DFT results

With PBE+U, we obtain for NaAg3Cr2O6 (Pc, #7) a net magnetic moment μ of 0.33 Bohr magnetons per atom.
With PBE+rVV10L, we obtain for a two-dimensional (2D) nanosheet of MgSnS2 (uniaxially strained by +4% along a shortest lattice vector) (remark: doubtful) an ionisation energy of 6.12 eV.
With PBEsol, we obtain for LaHg2 (P6/mmm, #191) (-1% (0001) biaxial strain) (remark: without LO-TO splitting) a top zone-centre optical mode of 124 cm^-1.
Calculations on L21 MnNi2Ge (pressurized to 10 GPa) with PBE yield a density of states within about 0.2 eV of the Fermi energy of 0.663 states/eV per atom, an average band velocity magnitude at EF of 4.024 10⁵ m/s, a near-EF spin polarization of -26.00 % and a largest single-site spin moment (m_max) of 3.320 Bohr magnetons.
With PET-OMat-S (machine-learned potential), we obtain for Ti4TaNb2Al9 (Pmmm) (+3% biaxial strain in the (010) plane) an average volume per atom of 17.0 Å^3/atom.
Calculations on argutite (GeO2) with PBEsol yield a calculated bandgap of 1.12 eV. In experiments on it, the band gap is 4.68 eV (rutile).
With r²SCAN, we obtain for HfRuN (Pm, #6) (at the lattice parameters of HfZrN) a calculated bandgap of 0.00 eV.
With rev-vdW-DF2, we obtain for ZrPtS2Se2 (P3m1, #156) (remark: without LO-TO splitting) a top zone-centre optical mode of 311 cm^-1.
With MACE-MPA-0 (machine-learned potential), we obtain for MgZn3O4 (P3m1, #156) an average volume per atom of 12.3 Å^3/atom.
Calculations on MgRuAs2 (R3m, #160) (at the lattice parameters of MgRuP2) with LDA yield a density of states within about 0.2 eV of the Fermi energy of 0.723 states/eV per atom and an average band velocity magnitude at EF of 4.130 10⁵ m/s.
With PBEsol, we obtain for KNaGa2O4 (P1, #1) an average volume per atom of 11.4 Å^3/atom.
With PBE, we obtain for a two-dimensional (2D) nanosheet of GeBiSbS4 (+2% in-plane biaxial strain) (remark: doubtful) an electron affinity of 5.26 eV.
With LDA, we obtain for In4Te2SeS (Fmm2) (-1% biaxial strain in the (010) plane) a ΔE vs. the undeformed cell of 1.216 meV atom⁻¹ and an average of the two in-plane principal stresses (tension taken as positive) of -0.694 GPa.
With PBEsol, we obtain for Cd5S2SeTe2 (R3m, #160) (-1% (0001) biaxial strain) an average volume per atom of 28.7 Å^3/atom.
Calculations on NbWMo2S8 (Pmm2, #25) (pressurized to 3 GPa) with LDA (remark: doubtful) yield a density of states within about 0.4 eV of the Fermi energy of 0.238 states/eV per atom.
Calculations on a two-dimensional (2D) nanosheet of SnGeBi4Se8 with PBE yield an average distance from each atom to its closest neighbor of 2.848 Å, a vertical height h between the lowest and highest atoms of 10.87 Å, a unit-cell parameter a of 4.152 Å, a lattice parameter b of 7.185 Å and a first-shell ⟨d⟩ at the Se site of 3.014 Å.
Calculations on Ga3AlO6 (Cm, #8) (-1.5% (001) biaxial strain) with SevenNet-l3i5 (machine-learned potential) yield a ΔE vs. the undeformed cell of 4.800 meV atom⁻¹ and an average of the two in-plane principal stresses (tension taken as positive) of -4.851 GPa.
With r²SCAN, we obtain for Na3Y3Se5S (Cm, #8) a static dielectric constant κ of 12.8.
With PBE, we obtain for SrScFeMnO6 (R3, #146) a largest single-site spin moment (m_max) of 3.795 Bohr magnetons.
With PBE, we obtain for W3MoS7Se (P3m1) (-1.5% uniaxial strain along [1-100]) (remark: doubtful) a me* of 0.58 m0.
Calculations on 4H-Si (+2% (11-20) biaxial strain) with PBE yield an average volume per atom of 21.1 Å^3/atom. In experiments on unstrained Si (Fd-3m), the volume is 20.02 Å³/atom (diffraction).
With PBEsol+U, we obtain for trirutile NiTa2O6 (FM spin arrangement) a net magnetic moment μ of 0.22 Bohr magnetons per atom.
With PBEsol, we obtain for LuYAl2O6 (P4/mmm, #123) a hole eff. mass (directional harmonic avg.) of 0.730 m0.
Calculations on titanite (CaTiSiO5) (C2/c, #15) (+4.5% (100) biaxial strain) with PBE0 yield a calculated bandgap of 5.09 eV.